Computed values

Cd2AsI in #160, (11-20) slab, 6.7 Å film / DFT (PBEsol) / mean nearest-neighbour distance: 2.620 Å / slab thickness d between the centres of the outermost atoms: 5.064 Å / separation of the closest pair of atoms: 2.517 Å
InS, isolated sheet / r2SCAN meta-GGA / E_vac − E_VBM: 6.61 eV
VTiNb2O8 in #8 / r2SCAN meta-GGA / net spin moment: 0.19 Bohr magnetons per atom
GaAl3O6 in R-3, (11-20) surface, 9.8 Å film / DFT-LDA / EA: 4.66 eV
rock-salt ZrN in Fm-3m, (110) surface, 4.8 Å film / DFT (PBE) / work function φ: 3.11 eV [experiment: ZrN (Fm-3m): work function = 3.9 eV]
GeSi13 in R3m, neutral Si vacancy (site 9 of 13), 42-atom cell / WC (remark: doubtful) / total spin magnetic moment of the cell: 0.108 μ_B / largest atomic spin magnetic moment: 0.025 μ_B
MnCaSi in #129 / DFT (PBE) / net spin moment: 0.66 Bohr magnetons per atom
Ni2CoSi6 in #71, (100) slab, 3.8 Å film / SevenNet-0 (machine-learned potential) / surface energy: 1.00 J/m2
RuVSi in #216 / DFT (PBEsol) / computed band-gap energy: 0.00 eV
GaCa in #63 / DFT (PBEsol) / density of states within about 0.2 eV of the Fermi energy: 0.469 states/eV per atom
BC2N in #25, neutral C-site vacancy (VC) (next to 2 B and 2 C), 32-atom cell / optB88-vdW / computed largest E_g near the Fermi energy: 0.574 eV / computed energy separation between the highest filled and lowest empty states: 0.000 eV [experiment: undoped BC2N (phase not stated): band gap = 2.0 eV]
YScIn2N4 in C2/m / DFT (PBE) / compression modulus: 165 GPa
VNbO5 in #9, N dopant on an O site (N_O) (site 3 of 5), 10% N / PBE+U / computed largest E_g near the Fermi energy: 0.713 eV / computed energy separation between the highest filled and lowest empty states: 0.604 eV
Ga5PAs4 in #160, (11-20) slab, 6.0 Å film / r²SCAN+D3(BJ)-ATM / EA: 4.73 eV
LuGaO3 in #161 / DFT (PBE) (remark: doubtful: it includes the strain energy of another functional's geometry) / enthalpy of formation: -2.70 eV atom⁻¹
Os2Sc in #194 / r2SCAN meta-GGA / computed band-gap energy: 0.00 eV [experiment: band gap = 0 eV (C14, a metal, no gap)]
PbSnSi4Ge6 in #8 / DFT-LDA (remark: doubtful: it includes the strain energy of another functional's geometry) / energy relative to the composition-weighted average of SnSi2Ge3 and PbSi2Ge3 in their Imm2 forms: 1.094 meV per atom
Cd2LaCa in #225, (110) slab, 8.1 Å film / r2SCAN meta-GGA (remark: doubtful: it includes the strain energy of another functional's geometry) / surface energy: 0.82 J/m2
BiBr3 in #12 / DFT-LDA / compression modulus: 15 GPa
GeSc2S4 in #119, (100) slab, 7.8 Å film / DFT (PBE) / EA: 3.99 eV
Y4P2Se2S in P-42m / r2SCAN meta-GGA (remark: doubtful: it includes the strain energy of another functional's geometry) / energy relative to the composition-weighted average of Y4P2Se3 and Y4P2S3 in their P-43m forms: -1.723 meV per atom
MgCdCl4 in C2/m / HSE06 hybrid DFT / computed E_g (direct): 5.544 eV
InGaAsSb in #160, neutral In-site vacancy (VIn), 28-atom cell, from the pure elements / MACE-MPA-0 (machine-learned potential) / E_f: 1.58 eV
Mn2BaP2 in #139, (101) slab, 10.8 Å film / vdW-DF-C09 (remark: doubtful: it includes the strain energy of another functional's geometry) / surface energy: 1.65 J/m2
Ga3In2AlAs6 in #157, (10-10) slab, 18.4 Å film / DFT (PBEsol) / computed band-gap energy: 0.71 eV
TiO2 in #62 / PET-MAD-S 1.6 (machine-learned potential) / cell volume per atom: 15.9 A^3/atom [experiment: TiO2 (P42/mnm): volume = 10.41 Å³/atom (diffraction)]
Ga2CdPdSr in #129, (110) slab, 8.8 Å film / DFT (PBEsol) / mean nearest-neighbour distance: 2.681 Å / slab thickness d between the centres of the outermost atoms: 7.561 Å / separation of the closest pair of atoms: 2.405 Å
Sc2PBr3 in #123, neutral Br-site vacancy (VBr) (4-fold site), 24-atom cell, from the pure elements / DFT-LDA / E_f: 4.63 eV
GaN, (110) thin film, about 10 Å thick, with In for the outermost Ga / DFT-LDA / EA: 4.88 eV
Al2In2AsSb3 in #38 / DFT (PBEsol) (remark: doubtful) / VRH shear modulus G: 23.56 GPa / aggregate Young's modulus Y (VRH): 60.66 GPa / Poisson's ratio from the Hill-averaged bulk and shear moduli: 0.287 / theoretical Vickers hardness (H_v, empirical model): 3.557 GPa / polycrystalline longitudinal sound velocity: 3.983 km/s / aggregate shear-wave velocity V_S: 2.176 km/s
thortveitite (Sc2Si2O7), (110) slab, 15.1 Å film / rigid-ion Morse (force field) / surface energy: 1.17 J/m2
Hf2N2O in #12, (100) slab, 17.8 Å film / DFT (PBEsol) / E_vac − E_VBM: 4.88 eV